Calculated properties

At the HSE06@PBE level, Al4P2AsSb in Cm, #8 shows a theoretical electronic band gap of 1.4 eV.
At the PET-OMat-S (machine-learned potential) level, the neutral V(Sc) defect in ScAlCTe in R3m, #160 (28-atom host supercell, chemical potentials taken from the elemental phases) shows a formation enthalpy of 5.9 eV.
According to LDA, the neutral V(O) defect in cesium aluminate in Fd-3m, #227 (32-atom host supercell) has a mean outward displacement of first-shell atoms from the defect site of -0.168 Å and a largest host-atom relaxation distance of 0.168 Å.
At the PBEsol+D3(BJ) level, InGaO3 (0001) in R-3, #148 (thickness t = 18.6 Å) shows an ionization energy of 6.2 eV.
Experiment gives WMoS2Se2 (alloy, P63/mmc) an optical gap of 1.74 eV (nanostructure, UV-Vis absorbance). At the HSE06@PBE level, WMoS2Se2 in Pm shows a theoretical electronic band gap of 1.3 eV.
As measured, InBi (P4/nmm) has a = 5.014, c = 4.784 Å (tetragonal). According to PBEsol, indium bismuthide in P4/nmm, #129 has a cell parameter a of 4.893 Å and a unit-cell parameter c of 4.881 Å.
At the PBEsol level, the Ti(Cr) defect in CrFeO3 in R32, #155 (substituted fraction x = 1/8) shows a substitutional energy of -3.1 eV.
At the PBEsol level, the (100) surface of HfTiN in Cmmm (3.5 Å film) shows a surface energy γ of 2.3 J m-2.